Computed values

[r²SCAN+rVV10] Y3RbTe5 in P21/m, No. 11, nonmagnetic calculation: mass density = 4.87 g cm⁻³, cohesive energy = 4.57 eV per atom
[r²SCAN+U] Mo2CrLiO8 in C2/m, No. 12: computed band gap = 2.83 eV
[PBE] YURh6B2 in Fm-3m: mean atomic volume = 14.9 Å^3/atom
[r²SCAN+rVV10] Cs2ThO3 in Cmc21: formation energy from the elements = -2.69 eV per atom
[r2SCAN] AuYGe in Imm2, No. 44: mean atomic volume = 20.8 Å^3/atom; vs measured: AuYGe (P63mc): volume = 20.52 Å³/atom (diffraction)
[r2SCAN] V2SiS4 in Fd-3m, No. 227: net spin moment = 0.00 μ_B/atom
[r2SCAN] BiYLiSb in P4/nmm, No. 129, nonmagnetic calculation: mass density = 6.93 g cm⁻³, cohesive energy = 3.47 eV per atom, electronic density of states at the Fermi level N(EF) = 0.243 per eV per atom
[PBE] Nb2HfN2 in R-3m, No. 166: net spin moment = 0.00 μ_B/atom